r²SCAN predicts that Pt1 Tl1 in P6₃/mmc, no. 194 has a cell volume per atom of 21.8 Å3/atom.
r²SCAN predicts that Al1 La1 Sn1 in P3m1, no. 156 has a calculated bandgap of 0.00 eV.
r2SCAN, of the electrons alone, at long wavelengths predicts that lutetium borate (LuBO₃) in R3, no. 146 has an index of refraction of 1.760 and a double refraction of 0.017.
r²SCAN gives Cu4 P1 S1 in R3̄m, no. 166 a crystal density of 6.33 g cm⁻³, an atomization energy per atom of 3.79 eV per atom and a N(EF) of 0.346 per eV per atom.
r2SCAN+rVV10 gives K2PdH8F12 in P-1 a crystal density of 2.53 g cm⁻³ and an atomization energy per atom of 3.45 eV per atom.
r²SCAN gives B5 H2 In1 O10 in C2, no. 5 a bulk modulus B of 197 GPa.
r²SCAN predicts that Be2 Zn1 in Fd3̄m, no. 227 has a formation energy from the elements of 0.04 eV per atom.
r²SCAN gives P2 Rh2 Tb1 in P4/nmm, no. 129 a formation energy from the elements of -1.21 eV per atom.
r²SCAN predicts that Bi1 Ga1 Hf2 Ni2 in P4̄m2, no. 115 (spin polarization neglected) has a bulk modulus B of 134 GPa.
r2SCAN+rVV10 predicts that As2 Cd2 Sb1 Sr2 in C2/m, no. 12 has a cell volume per atom of 27.7 Å3/atom.
vdW-DF3-opt2 predicts that Li3AgH2 in P-3m1 has a crystal density of 3.35 g cm⁻³, an E_hull (compound itself excluded from the hull) of 49 meV per atom and a N(EF) of 0.13 per eV per atom.
GGA-PBEsol predicts that Cd1 Pd1 Sb1 in F4̄3m, no. 216 has a logarithmic average phonon frequency ω_log of 9.7 meV and a λ × mean-squared phonon energy of 53 meV².
r2SCANh gives L12 Pt₃Pb in Pm3̄m, no. 221 a magnetization M of 0.00 μB per atom.
HSE predicts that Br2 Cl1 Cs1 Sn1 in P2₁/c, no. 14 has a calculated smallest direct band-gap energy Eg,dir of 3.00 eV and a calculated band gap with SOC of 2.94 eV. As measured, Br2 Cl1 Cs1 Sn1 (alloy, Pm-3m) has a band gap of 2.1 eV (diffuse reflectance).
r²SCAN gives Cd7 Rh4 Ti5 in P4/mmm, no. 123 a formation energy from the elements of -0.39 eV per atom.
r2SCAN+rVV10, for the best-conducting or the mean polarisation predicts that H4 Mg1 Sc1 in P4/mmm, no. 123 has a photon energy at which the interband ε2 reaches 1 for the best-conducting or the mean polarization of 1.19 eV and a lowest plasmon energy for the electric field along the most conductive direction or averaged over directions of 2.10 eV.
r2SCAN+rVV10 gives Cl4 Cs2 Sr1 in I4/mmm, no. 139 a minimum optical vibrational frequency of 52 1/cm and a highest vibrational frequency of 196 1/cm.
r²SCAN predicts that K2HfF6 in C2/c has a crystal density of 4.80 g cm⁻³, an E_hull (compound itself excluded from the hull) of -12 meV per atom and an atomization energy per atom of 5.19 eV per atom. Experimentally, it has a density of 4.76 g/cm³.
GGA-PBEsol predicts that CsCl-type LuPd in Pm-3m (wavelength: 633, thickness: 10) has a minimum plasma frequency over polarization directions of 6.97 eV, a R(633 nm) of 69 %, a localised surface plasmon Q factor (−ε1/ε2) for 633 nm light of 1.38, a L* value of 75, an a* (+ red, − green) of 14 and a CIE b* of 19.
r²SCAN predicts that HoZnCH in P4/nmm, no. 129 (remark: 4f levels left out) has a calculated bandgap of 0.30 eV.
r²SCAN gives LiBi2TaO6 in R3 a magnetization M of 0.00 μB per atom.
vdW-DF-cx gives Zr2AsTe2 in R-3m a formation energy from the elements of -1.05 eV per atom.
r²SCAN gives H1 Li1 Pt1 in P4/mmm, no. 123 a magnetization M of 0.00 μB per atom.
PBEsol, harmonic predicts that H3 La1 Pd1 in Pm3̄m, no. 221 has a PBEsol frequency of the lowest zone-center optical mode (imaginary given as negative) of 81 1/cm, a PBEsol maximum zone-center phonon frequency without the nonanalytic term of 1004 1/cm, a PBEsol-calculated frequency of the lowest-lying cell-doubling phonon (negative for an unstable mode) of 68 1/cm, a largest imaginary phonon frequency from PBEsol (shown as negative, 0 if none) of 0 1/cm, an ω_max (PBEsol phonons) of 1113 1/cm and a ⟨ωph⟩ from PBEsol of 501 1/cm.